Q: What does DFT-LDA give for the (1 0 0) surface plane of ordered Sc<sub>0.6</sub>In<sub>0.4</sub>N (C2/m) (slab thickness = 4.6 Å)?
A: The work function is 5.33 eV.

Q: What does DFT (PBEsol) give for the (0 1 0) surface plane of titanium diarsenide (Pnnm) (slab thickness = 16.4 Å)?
A: The work function is 4.78 eV.

Task: estimate the DFT (PBE) result for the (1 1 0) surface plane of tetrataenite (NiFe) (slab thickness = 5.3 Å).
Answer: work function 4.60 eV

Task: estimate the HSEsol result for the (1 0 0) surface plane of Bi1 Cu1 O1 Se1 (P4/nmm) (slab thickness = 5.9 Å) (remark: doubtful: the step to a band edge, which was taken from another method's bands, may not hold here).
Answer: work function 4.40 eV

Q: What does RPBE give for the (100) surface of NaAlGe (P4/nmm) (10.5 Å film)?
A: The work function is 3.41 eV.

Q: What does PBE+D3(BJ) give for a 2D form of yttrium monochloride (R-3m) (1L nanosheet)?
A: The work function is 4.77 eV.

Task: estimate the r2SCAN meta-GGA result for the (110) surface of C49 HfSi2 (Cmcm) (7.1 Å film).
Answer: work function 3.21 eV
Experimentally, HfSi2 (Cmcm) has a work function of 4.51 eV (298 K).

Task: estimate the DFT-LDA result for a 2D form of Mo1 Se1 Te1 (Pnma) (1L nanosheet).
Answer: work function 4.80 eV

Task: estimate the DFT (PBEsol) result for the (100) surface of IrPtSi2 (Pmn21) (7.1 Å film).
Answer: work function 4.95 eV

Task: estimate the r2SCAN meta-GGA result for a 2D form of 6R-tantalum(IV) selenide (3L) (remark: doubtful).
Answer: work function 4.81 eV
Experimentally, TaSe2 (P63/mmc) has a work function of 5.5 eV (film, 4 layers, in-situ ultraviolet photoemission).

Task: estimate the DFT-LDA result for a 2D form of 1T-chromium ditelluride (P-3m1) (2L).
Answer: work function 5.38 eV

Q: What does DFT (PBEsol) give for the (1 1 1) surface plane of fcc ruthenium metal (slab thickness = 19.8 Å)?
A: The work function is 5.25 eV.
When Ru (hexagonal close packed, P63/mmc) is measured, the work function is 4.71 eV.

Task: estimate the DFT-LDA result for a sheet of 1T-FeCl2 (P-3m1) (1 layer).
Answer: work function 5.68 eV

Q: What does DFT (PBE) give for the (1 1 0) surface plane of Co2 Fe3 Ni1 (P4/mmm) (slab thickness = 4.1 Å)?
A: The work function is 4.75 eV.

Q: What does DFT (PBE) give for the (0 1 0) surface plane of ordered Nb<sub>0.5</sub>Ta<sub>0.5</sub>Si (Amm2) (slab thickness = 6.5 Å)?
A: The work function is 4.00 eV.

Q: What does DFT (PBEsol) give for a 2D form of Pd1 S2 Se3 Ta2 Te1 (remark: doubtful)?
A: The work function is 5.05 eV.